Calculated properties

According to PBE+U, Cs1 F6 K2 Mn1 in #139 has a heat of formation of -2.89 eV/atom.

At the GGA-PBE level, Hg1 Mn1 in #123 (with the lattice vectors of PdHg) shows a bulk modulus of 83 GPa.

At the revPBE level, As1 Ni1 O3 in #167 (remark: not the ground state) shows a DOS within ~0.2 eV of EF of 0.350 states/eV per atom, a spin polarisation of the electronic states near the Fermi level of -41.60 % and a max. atomic spin moment ms of 1.360 Bohr magnetons.

At the GGA-PBE level, Co1 Mn1 Ni6 in #12 shows a magnetization M of 1.09 μB per atom.

According to GGA-PBE, HfO2 in P42/nmc (+4.5% biaxial strain in the (001) plane, other dimensions held) (remark: doubtful) has a hole effective mass mh* harmonically averaged over directions of 1.376 m_e.

According to PBE+U, Fe3Co2NbO8 in C2 has a cell length a of 10.69 Å, a cell parameter along the b axis of 6.050 Å, a c-axis length of 6.148 Å and an angle between the a and c axes of the conventional cell of 124.8 degrees.

At the GGA-PBE level, rock-salt TaC shows a DOS within ~0.2 eV of EF of 0.321 states/eV per atom, a ⟨vF⟩ of 9.444 10⁵ m/s, a GH of 218.5 GPa, a Young's modulus (Voigt–Reuss–Hill average) of 535.7 GPa, an elastic modulus C11 of 727.5 GPa and an elastic modulus C12 of 125.3 GPa. In experiments on TaC (Fm-3m), the shear modulus is 216 GPa (room-temperature experiment of Brown et al. 1966), the Young's modulus is 579 GPa, the C11 is 595 GPa (B1, single crystal, ultrasonics) and the C12 is 150 GPa (B1, single crystal, neutron data).

At the r2SCAN+rVV10 level, Re1 S4 W1 in #187 shows a DOS within ~0.2 eV of EF of 0.614 states/eV per atom.

According to GFN1-xTB (tight binding), Co3 Ni2 Si10 in #71 has a cell volume per atom of 14.1 Å^3/atom.

At the r²SCAN level, Ge6 Ti9 Zr1 in #38 (under 6 GPa) shows a cell volume per atom of 15.8 Å^3/atom.

According to GGA-PBEsol, Mn1 Pd1 in #123 has a cell volume per atom of 14.0 Å^3/atom. When it is measured, the volume is 14.84 Å³/atom (diffraction).

At the SevenNet-l3i5 (machine-learned potential) level, Pb4 S1 Se3 in #123 shows a cell volume per atom of 29.3 Å^3/atom.

At the HSE06@PBE level, cubic Sr2MgWO6 (+3.6% biaxial (001) strain at constant perpendicular cell length) shows a theoretical E_gap of 4.50 eV. Experimentally, unstrained Sr2MgWO6 (phase not stated) has an optical gap of 3.6 eV (absorption onset, approximate).

According to GGA-PBE, CsCu2Br3 in Cmcm has a cell length a of 10.66 Å, a cell parameter along the b axis of 13.72 Å, a c-axis length of 5.329 Å, a ρ of 4.255 g/cc, an average nearest-neighbor distance ⟨dNN⟩ of 2.680 Å and a shortest Cs–neighbor distance in the first coordination shell of 3.727 Å. Experimentally, CsCu2Br3 (Cmcm) has a = 9.871, b = 12.348, c = 5.813 Å (diffraction, on the paper's own axes).

At the PET-MAD-S 1.6 (machine-learned potential) level, t-Se shows an elastic modulus C44 of 7.29 GPa, a Poisson's ratio from the Hill-averaged bulk and shear moduli of 0.250, an isotropic aggregate VP of 1.822 km/s, a transverse elastic wave velocity in the polycrystal of 1.052 km/s and a Debye temperature from elastic constants of 110.4 K. Experimentally, it has a C44 of 14.9 GPa (hexagonal, single crystal, 300 K), a Poisson's ratio of 0.27, a longitudinal speed of sound of 3350 m/s, or 3.35 km/s (293 K) and a Debye temperature of 151.7 K (hexagonal, calorimetric, low-temperature limit, below 4 K). Experimentally, Se (amorphous) has a transverse speed of sound of 0.96 km/s (290 K).

According to revTPSS, Al2 B1 In3 N6 in #8 has a cell volume per atom of 12.2 Å^3/atom.